Computed values

formula, space group, system, method, remark, theoretical band gap [eV], measured
tetragonal Br1 Eu1 H1(100) slab, "P4/nmm, No. 129", 8.1 Å thick film, HSE06 hybrid DFT, -, 2.39, -
orthorhombic As1 Pd1 Y1, "Pnma, No. 62", -, MS0, -, 0.00, -
tetragonal Ca1 N1 Ni1 P1(100) slab, "P4/nmm, No. 129", 7.2 Å thick film, PBEsol+DMFT, -, 0.00, -
trigonal Nb1 W2(0001) slab, "P-3m1, No. 164", 11.0 Å thick film, HSE06 hybrid DFT, -, 0.00, -
triclinic O7 Ti2 V2(010) slab, "P-1, No. 2", 15.0 Å thick film, DFT (PBEsol), doubtful: the gap is so narrow that the bands may be crossed or inverted, 0.06, -
trigonal Ag1 Ga1 Zn1(11-20) slab, "P3m1, No. 156", 4.4 Å thick film, HSE06 hybrid DFT, -, 0.00, -
orthorhombic ordered Cd0.75Hg0.25Se(010) slab, "Pmn2_1, No. 31", 14.9 Å thick film, HISS, -, 1.88, -
Ba2AgSi, R3m, -, HSEsol, -, 0.00, -
tetragonal Au1 Ga1 Ni1 Pt1, "P4mm, No. 99", -, PBEsol+DMFT, -, 0.00, -
monoclinic Au1 In1 Ni1 Sn1(010) slab, "C2/m, No. 12", 10.3 Å thick film, r2SCAN meta-GGA, -, 0.00, -
trigonal Al2 As1 B1 P2(11-20) slab, "P3m1, No. 156", 5.5 Å thick film, DFT-LDA, -, 0.00, -
trigonal As1 Te2(10-11) slab, "P-3m1, No. 164", 15.0 Å thick film, PBEsol+D3(BJ), -, 0.00, -
tetragonal Ge1 Mo1 O4(110) slab, "I4_1md, No. 109", 4.5 Å thick film, HSE06 hybrid DFT, -, 3.20, -
tetragonal Gd1 Te2(100) slab, "P4/nmm, No. 129", 6.6 Å thick film, HISS, -, 0.00, -
cubic Co1 Cr2 Ge1, "F-43m, No. 216", -, r2SCAN meta-GGA, doubtful, 0.00, -
rhombohedral Ge1 N2 Zn1, "R3m, No. 160", -, HSE06 hybrid DFT, -, 0.53, "Ge1 N2 Zn1 (beta-NaFeO2-type orthorhombic, Pna21): band gap = 3.4 eV (powder, UV-vis diffuse reflectance)"